First-principles data

rock-salt YN(001) surface in Fm-3m, 9.7 Å thick by RPBE -> ionization potential 2.96 eV
cubic InN(110) surface in F-43m, 10.6 Å thick by PBE -> ionization potential 5.14 eV
Sb2SeTe2 in C2/m, (010) surface, 8.4 Å film by PBE -> ionization potential 4.50 eV
CdZnSe2 in R3m, (11-20) surface, 6.2 Å film by AM05 -> ionization potential 5.68 eV
trigonal In2PAs(11-20) surface in P3m1, 6.3 Å thick by PBEsol -> ionization potential 5.36 eV
α-SnS in Pnma, 2D sheet, 1-layer-thick film by LDA -> ionization potential 4.97 eV [measured: SnS (Pnma): ionisation energy 4.71 eV (single crystal, 300 K, XPS)]
zinc-blende AlP(110) surface in F-43m, 5.8 Å thick by PBE+D3 -> ionization potential 5.58 eV
rhombohedral BiSbSeTe2 in R3m, 2D sheet, 1-layer-thick film by LDA -> ionization potential 5.18 eV
rhombohedral Y2O3(0001) surface in R-3c, 15.2 Å thick by LDA -> ionization potential 3.83 eV
wurtzite AlN in P63mc, (10-10) surface, 8.1 Å film by PBEsol -> ionization potential 5.68 eV [measured: AlN (P63mc): ionisation energy 9.5 eV (air-exposed epitaxial film, unchanged after sputter and anneal, synchrotron ARUPS)]
CdTe, film with its surfaces parallel to the (110) planes, ca. 12 Å thick, outermost tellurium exchanged for selenium by PBEsol+D3(BJ) -> ionization potential 5.48 eV
alpha-quartz BeF2(0001) surface, 7.0 Å thick by PBEsol -> ionization potential 9.66 eV
MgTe, film with its surfaces parallel to the (110) planes, approximately 12 Å thick by PBEsol -> ionization potential 4.75 eV
SrCaO2 in P-6m2, (11-20) surface, 8.5 Å film by HSE06+D3(BJ) -> ionization potential 3.17 eV
corundum-type In2O3(0001) surface in R-3c, 4.9 Å thick by PBE+D3(BJ) -> ionization potential 5.67 eV [measured: In2O3 (Ia-3): ionisation energy 8.15 eV]
cubic ZnTe(110) surface in F-43m, 6.4 Å thick by LDA+U -> ionization potential 5.54 eV [measured: ionisation energy 5.75 eV ((110) face)]
CuI in P4/nmm, sheet, 5 layers by LDA -> ionization potential 4.77 eV [measured: CuI (F-43m): ionisation energy 6 eV (photoemission threshold)]
CdI2-type HfSe2, 2D sheet, 3 ML by PBE -> ionization potential 5.47 eV
hexagonal TiO2(11-20) surface in P6_222, 6.7 Å thick by PBEsol -> ionization potential 6.88 eV [measured: TiO2 (anatase, I41/amd): ionisation energy 7.3 eV (valence band maximum relative to vacuum)]
theta-Al2O3(001) surface, 22.0 Å thick by r2SCAN -> ionization potential 6.85 eV
rock-salt LiCl(110) surface in Fm-3m, 12.6 Å thick by HSE06@PBE -> ionization potential 7.65 eV
InAlS3 in Cm, sheet, 2 layers by HSE06@PBE (remark: doubtful) -> ionization potential 7.08 eV
monoclinic TaNbO5(010) surface in P2_1/m, 9.6 Å thick by PBEsol -> ionization potential 6.19 eV
monoclinic Bi2Sb2SeTe5 in C2/m, 2D sheet, 1-layer-thick film by HSE06@PBE -> ionization potential 5.28 eV